With DFT (PBEsol), we obtain for the (1 1 1) tungsten surface (3.6 Å film) a work function of 4.34 eV. When the (111) surface of W (Im-3m) is measured, the work function is 4.49 eV (bcc, (111) face, mean of 11 values, field emission).

Calculations on the (110) surface of CoTi (space group Pm-3m) (16.6 Å film) with DFT (PBEsol) yield a work function of 4.17 eV.

With DFT (PBE), we obtain for the (0001) hcp lutetium surface (10.9 Å film) a work function of 3.37 eV. In the lab, Lu (P63/mmc) shows a work function of 3.15 eV.

Calculations on the (1 1 0) Fe4Ni3 surface (space group C2/m) (3.9 Å film) with RPBE yield a work function of 4.12 eV.

With DFT (PBE), we obtain for a sheet of Zr2VWS8 (remark: not the ground state) a work function of 5.50 eV.

Calculations on the (1 0 0) orthorhombic rhodium germanide surface (5.7 Å film) with DFT (PBE) yield a work function of 4.76 eV.

With DFT (PBEsol), we obtain for the (110) surface of zinc-blende GaBi (space group F-43m) (6.7 Å film) a work function of 4.31 eV.

Calculations on the (0 0 1) Co2GeSi surface (space group P21) (9.1 Å film) with DFT (PBEsol) yield a work function of 4.57 eV.

With DFT (PBE), we obtain for a slab model of the (11-20) surface of niobium nitride (about 9 Å thick, with Zr for the outermost Nb) a work function of 3.63 eV.

Calculations on the (010) surface of CoNiB (space group Ima2) (7.4 Å film) with DFT (PBEsol) yield a work function of 4.43 eV.

With DFT (PBE), we obtain for the (0 1 0) Rh2Cu3Al5 surface (space group Cm) (6.1 Å film) a work function of 4.54 eV.

Calculations on the (100) surface of TaRe (space group Cmmm) (9.4 Å film) with DFT (PBE) yield a work function of 3.99 eV.

Calculations on the (11-20) surface of CSi3 (space group P3m1) (5.1 Å film) with PBE+D3(BJ) yield a work function of 5.14 eV.

Calculations on a neutral missing In atom (v_In) (next to 1 In, 1 S and 2 Te) in a sheet of In4TeSeS2 (32-atom cell) with DFT (PBE) (remark: doubtful) yield a work function of 5.49 eV.

With DFT (PBEsol), we obtain for the (100) surface of LaFeSi (space group P4/nmm) (10.1 Å film) a work function of 3.23 eV. In experiments on LaFeSi (P4/nmm), the work function is 3.2 eV (powder).

With r2SCAN meta-GGA, we obtain for Sn substituting for Bi in a sheet of BiSbTe3 (1 in 4) a work function of 5.13 eV.

With DFT (PBE), we obtain for the (10-10) hcp cobalt surface (10.8 Å film) a work function of 4.72 eV. In the lab, Co (hcp, P63/mmc) shows a work function of 5 eV.

With vdW-DF-cx, we obtain for the (10-10) Ti2VCN2 surface (space group P-3m1) (5.2 Å film) (remark: doubtful) a work function of 3.65 eV.

With DFT (PBEsol), we obtain for the (10-10) NaLi6Sc surface (space group R-3m) (7.2 Å film) a work function of 2.78 eV.

Calculations on the (0 0 1) CoNiAl2 surface (space group P21) (13.7 Å film) with vdW-DF2 yield a work function of 4.38 eV.

With DFT (PBEsol), we obtain for the (0001) Au3In2Ga4 surface (space group P-3m1) (10.8 Å film) a work function of 4.07 eV.

Calculations on the (11-20) AgCd surface (space group P-6m2) (9.0 Å film) with DFT (PBE) yield a work function of 4.04 eV.

With DFT (PBEsol), we obtain for a (110) film of WSi2 (about 11 Å thick, with Nb for the outermost W) a work function of 3.76 eV.

Calculations on the (111) surface of Cu (space group Fm-3m) (12.4 Å film) with DFT (PBEsol) yield a work function of 4.97 eV. As measured, it has a work function of 4.94 eV (single crystal, (111) face, clean surface).

With DFT (PBE), we obtain for a sheet of SnGeH (with Cl for the outermost H) a work function of 6.21 eV.

Calculations on a two-dimensional (2D) nanosheet of WSTe (space group Pm) (2 layers) with PBE+D3(BJ) (remark: doubtful) yield a work function of 3.95 eV.

With DFT (PBE), we obtain for a (0001) film of CoCu2 (about 13 Å thick ({111} on the underlying cubic axes)) a work function of 4.90 eV.

Calculations on the (1 1 0) Mg2ZnPd surface (space group Fm-3m) (11.4 Å film) with rev-vdW-DF2 yield a work function of 4.15 eV.

With DFT (PBE), we obtain for a neutral missing Sn atom (v_Sn) in a sheet of tin monoxide (36-atom cell) a work function of 5.12 eV.

Calculations on a two-dimensional (2D) nanosheet of HfSnS2Se2 (space group P2/m) (3 layers) with DFT-LDA yield a work function of 6.30 eV.

Calculations on a two-dimensional (2D) nanosheet of FePTe3 (space group C2/m) (2 layers) with optB86b-vdW (remark: doubtful) yield a work function of 4.86 eV.

Calculations on a neutral Te-on-P antisite in a sheet of AsPTe3 (30-atom cell) with r2SCAN meta-GGA yield a work function of 3.96 eV.